Simulation summary

| formula | symmetry | system | method | net spin moment [μB per atom] | observed |
|---|---|---|---|---|---|
| CrAu₂Pd | P4/mmm, no. 123 | - | r2SCAN meta-GGA | 1.07 | - |
| GdScO₃ | Pnma, no. 62 | - | DFT (PBEsol) | 1.40 | - |
| ZrCoNiSi2 | I-4m2 | +2% uniaxial strain along [001] | OFR2 | 0.17 | - |
| MnFe₂Si | Fm-3m, no. 225 | -0.75% strain applied along the [001] axis | HSE06 hybrid DFT | 2.39 | unstrained MnFe2Si (Fm-3m): saturation moment per atom 0.4625 μB (2 K, spontaneous magnetization) |
| ScCuCoGa | F-43m, no. 216 | lattice parameters set to ScIrCoGa values | r2SCAN meta-GGA | 0.41 | - |
| CoNi₇ | Fm-3m, no. 225 | - | HSE12 | 1.04 | - |
| ZrTiZn₄ | F-43m, no. 216 | - | BLYP | 0.32 | - |
| L10 NiFe | P4/mmm, no. 123 | +1.5% (110) biaxial strain | HSE03 | 2.06 | unstrained Fe0.5Ni0.5 (alloy, Fm-3m): saturation moment per atom 1.56 μB (single crystal, 300 K, disordered, volume magnetization) |
| Mn₂OSe | P3m1, no. 156 | under 1 GPa pressure | r2SCAN+SOC | 2.49 | - |
| FeB | Cmcm, no. 63 | - | WC | 0.73 | FeB (Pnma): saturation moment per atom 0.549 μB (powder, magnetometry) |
| AgMn₂GaTe₄ | I-42m, no. 121 | - | r2SCAN meta-GGA | 0.00 | - |
| TiAg₅ | P4/mmm, no. 123 | lattice parameters set to ZrAg₅ values | DFT (PBEsol) | 0.14 | - |